Calculated properties

When CaAl2Si2-type BaMg2As2 is calculated with HSE06, the calculated Eg (direct) is 2.16 eV and the calculated Eg (with SOC) is 1.57 eV.
When Hf11N12 [No. 2] is calculated with r²SCAN+rVV10, the formation energy from the elements is -2.0 eV atom⁻¹.
We ran the study of adsorption in BEEF-vdW (on RPBE's structures) on Ta4MoC4 (001) [No. 87] and found that its BEEF-vdW ensemble uncertainty in the H adsorption energy is 0.08 eV.
We ran r2SCAN on LaB2C [No. 166] and found that its D_calc is 5.52 g cm⁻³, its energy above the convex hull of competing phases is 22 meV per atom, its cohesive energy Ec is 6.50 eV atom⁻¹ and its DOS at EF is 0.30 per eV per atom.
When LaMoO4 [C2/c] is calculated with r2SCAN, the V/N is 14 Å^3/atom.
We ran r2SCAN on Zn2Ta2O7 (111) [No. 227] (remark: perhaps lowered by a distortion) and found that its specific surface energy is 0.8 J/m2.
When NaCH2ON5·2H2O [No. 15] is calculated with r2SCAN, the D_calc is 1.68 g cm⁻³, the energy above the convex hull of competing phases is 250 meV per atom and the cohesive energy Ec is 3.95 eV atom⁻¹.
We ran r2SCAN on the (0001) surface of Ti3C2 MXene [P63/mmc] and found that its specific surface energy is 1.7 J/m2.
When interstitial Ni in Sc4CN [P2/m] is calculated with r2SCAN, the Eb of one added Ni atom is -0.29 eV, the partial atomic volume of a single added Ni atom is 10.5 Å3 and the change in total magnetization of the cell upon insertion of one Ni atom is 0.00 μ_B.
We ran r²SCAN+rVV10 on Cd3PCl3 [No. 164] and found that its D_calc is 4.40 g cm⁻³, its energy above the convex hull of competing phases is 4 meV per atom and its cohesive energy Ec is 2.61 eV atom⁻¹. In the lab, Cd3PCl3 (trigonal, P-3) shows a density of 4.4 g/cm³ (powder, measured density).
We ran r2SCAN on Cu2ZnSnS4 [I-4] and found that its D_calc is 4.60 g cm⁻³, its energy above the convex hull of competing phases is 3 meV per atom and its cohesive energy Ec is 3.60 eV atom⁻¹. Experiment gives Cu2ZnSnS4 (I-4) a density of 4.49 g/cm³ (tetragonal).
When ScCoAl [No. 63] is calculated with r2SCAN, the V/N is 16 Å^3/atom.
When ordered LiMg0.5Hg0.5 [No. 216] is calculated with r2SCAN, the D_calc is 5.43 g cm⁻³, the energy above the convex hull of competing phases is 6 meV per atom, the cohesive energy Ec is 1.63 eV atom⁻¹ and the DOS at EF is 0.33 per eV per atom.
We ran r2SCAN on Ca2SnO4 [Pbam] and found that its V/N is 13 Å^3/atom. Measurements on it find a volume of 13.02 Å³/atom (diffraction).
We ran r²SCAN+rVV10 on chalcopyrite MgSiP2 and found that its D_calc is 2.29 g cm⁻³, its energy above the convex hull of competing phases is -78 meV per atom and its cohesive energy Ec is 3.95 eV atom⁻¹. As measured, it has a density of 2.296 g/cm³ (chalcopyrite, X-ray).
We ran DD-RSH-CAM with spin-orbit coupling on CaBiO3 [R3] and found that its calculated excess of the smallest direct bandgap over the fundamental bandgap at the DD-RSH-CAM level is 0.19 eV.
We ran r²SCAN+rVV10 on the (001) surface of Ag2CdSnTe4 [I-42m] and found that its IP is 5.2 eV.
We ran r2SCAN on Ir3Al2C [No. 213] (no spin) and found that its D_calc is 14.04 g cm⁻³, its cohesive energy Ec is 6.16 eV atom⁻¹ and its DOS at EF is 0.307 per eV per atom.
When ZrSn(BO3)2 [No. 148] is calculated with r2SCAN, the magnetic moment is 0.0 Bohr magnetons per atom.
We ran HSE06+D3 on Sr3Bi2Se6 [No. 166] and found that its formation energy from the elements is -1.5 eV atom⁻¹.
We ran r2SCAN on K2ZnTiO4 [Pca21] and found that its position of the hole polaron level relative to the valence band edge is 1.25 eV and its self-trapping energy EST of a hole is 0.52 eV.
We ran r2SCAN on Ba6AgP2 [No. 162] and found that its A({0001})/A_total from the Wulff construction is 8 %.
When TiSn2O4 [No. 135] is calculated with r²SCAN+rVV10, the me* is 2.04 m₀.
When Hf3Ge2 (111) [No. 127] is calculated with r2SCAN, the specific surface energy is 2.0 J/m2.
We ran r2SCAN on Sr2Zn5Ga3 [P-4m2] and found that its V/N is 20 Å^3/atom.
When FeIn8V7O32 [Fmm2] is calculated with r2SCAN, the V/N is 14 Å^3/atom.
We ran r2SCAN on Hf2TiN (105) [No. 71] and found that its specific surface energy is 2.1 J/m2.
When FeCuAl (110) [No. 129] is calculated with r2SCAN (remark: on (110), C next to Al, Cu and Fe, H to Fe), the final-state energy for CH4 dissociation onto adjacent sites (r2SCAN) is 0.41 eV.
When MgV4O10 [P21/m] is calculated with HSE06, the calculated energy gap is 2.1 eV.
We ran r2SCAN on YNiCuSi2 [No. 119] and found that its modulus of rigidity is 78 GPa and its elastic modulus is 196 GPa.
When ScTi [No. 187] is calculated with r²SCAN+rVV10, the compression modulus is 73 GPa.
When Zn2InSbO6 [No. 146] is calculated with r2SCAN, the formation energy from the elements is -1.7 eV atom⁻¹.